FeF4 in C2/c, temperature: 300 | r2SCAN+U (remark: without scattering by spins) | maximum directional κ_L at 300 K from the r2SCAN+U phonon Boltzmann transport equation 1.97 W/m·K | κ_l,avg (300 K, isotopically pure, BTE, r²SCAN+U) 1.47 W/m·K | BTE-calculated LTC along the a axis at 300 K using r2SCAN+U 1.88 W/m·K | κ_lat,b (300 K, BTE, r²SCAN+U) 0.65 W/m·K | phonon thermal conductivity in the c direction at 300 K from the BTE with r2SCAN+U force constants 1.89 W/m·K
Ge₇Se₈ in Amm2, orthorhombic | r2SCAN+rVV10 | atomic volume 27 Å³/atom
YCo₂Si₂ in I4/mmm, tetragonal, spin-orbit: if heavy | DFT-r2SCAN | r2SCAN resistivity of a square wire of width 8 nm at 300 K, including any spin-orbit correction 17.5 micro-ohm cm
NaSc₂S₃ in P3̄m1, trigonal | r2SCAN+rVV10 | magnetic moment 0.0 μ_B/atom
ScCo4Cd in F-43m, (331) surface | DFT-r2SCAN | specific surface energy 2.0 J m⁻²
SrIr₂O₄ in P2₁/m, monoclinic | DFT-r2SCAN | atomic volume 14 Å³/atom
Sc4Se3S in Cmmm, spin-orbit: if heavy | anisotropic Eliashberg theory in r2SCAN | anisotropic Eliashberg T_c (r2SCAN, with any spin-orbit correction) 1.8 K
PdTe₂ in Pnma, orthorhombic | DFT-PBEsol | B_0 76 GPa; vs experimental value: PdTe2 (trigonal layered CdI2-type, P-3m1): bulk modulus = 62.9 GPa (powder, 300 K, high-pressure XRD)
Ba₃Nb₃W₂O₁₅ in P4/m, tetragonal | r2SCAN, from the optical spectrum | Drude plasma energy ħω_p 2.69 eV
paramelaconite (Cu₄O₃) | r2SCAN+U | phonon mean free path at 50% cumulative lattice thermal conductivity at 300 K (BTE, r2SCAN+U) 45.7 nm | Γ_4ph/Γ_total of heat-carrying phonons at 300 K (r2SCAN+U, BTE) 14.7 % | relative increase in r²SCAN+U κ_ph at T = 300 K with isotope scattering switched off 3.2 %
K₃Pb₅ThF₁₇ (2̄11) surface in P1, triclinic | DFT-r2SCAN | specific surface energy 0.4 J m⁻²
Mg3BeS4 in P-43m, temperature: 300 | DFT-HSE06 | c-axis lattice thermal conductivity at 300 K from the Boltzmann transport equation with HSE06 25.07 W/m·K
W₂MoB₃ in Cmcm, orthorhombic, gap: HSE06 | Meep, on r2SCAN+D4 | best focus (BF) difference between two pitches on the photomask 5.9 nm | dense-line contrast of the mask 93.6 %
SnPo (100) surface in Fm3̄m, cubic | r2SCAN+rVV10 | specific surface energy 0.3 J m⁻²
HP-Bi₂O₃ in P31c, trigonal | r2SCANh | calculated direct gap E_g^dir 2.76 eV | calculated band gap in the presence of spin-orbit coupling 2.63 eV | theoretical density 9.68 g/cm3 | decomposition energy ΔE_d (compound minus competing phases) 40 meV per atom; vs experimental value: Bi2O3 (monoclinic, P21/c): density = 9.2 g/cm³; Bi2O3 (phase not stated): band gap = 2.8 eV (n-type); Bi2O3 (β, tetragonal, P-421c): band gap = 2.58 eV
BaMgSi in P4/nmm, tetragonal | r2SCAN+rVV10 | modulus of elasticity in shear 26 GPa | Young's modulus (Y) 63 GPa
KNaNi2O4 in P1, temperature: 300 | r2SCAN+U | Γ_4ph/Γ_total of heat-carrying phonons at 300 K (r2SCAN+U, BTE) 12.0 % | phonon mean free path at 50% cumulative lattice thermal conductivity at 300 K (BTE, r2SCAN+U) 6.4 nm
Ag₂Zn₂Fe(PO₄)₃ in P2₁, monoclinic | r2SCAN+U | largest atomic magnetic moment 3.80 μ_B | magnetization 0.00 T | magnetic energy difference ΔE = E_other − E_FM (lowest-energy other order) -1 meV per magnetic atom
Y₆Cu₁₁O₂₄ in P1̄, triclinic | r2SCAN+U | modulus of elasticity in shear 66 GPa | Young's modulus (Y) 174 GPa
Zn2AuInTe4 in Pc, temperature: 300, bands: hse06, carriers: electrons, doping: 19 | phonons at Γ and the response to a field (r2SCAN+rVV10) | low-frequency dielectric constant used as input to AMSET 12.2 | effective polar optical phonon energy 20 meV
(SF3)(BF4) in P-3 | HSE06+D3 | atomic volume 15 Å³/atom; vs experimental value: (SF3)(BF4) (Pnma): volume = 13.77 Å³/atom (diffraction)
CsRb2VTe4 in P212121 | DFT-HSE06 | calculated direct gap E_g^dir 1.64 eV
Pr₂Sc₃S₆ in C2/m, monoclinic | r2SCAN+rVV10 | ΔE_f -2.3 eV atom⁻¹
TlHg3Cd3SnAs3Se12 in R3 | r2SCAN+rVV10 | ΔE_f -0.4 eV atom⁻¹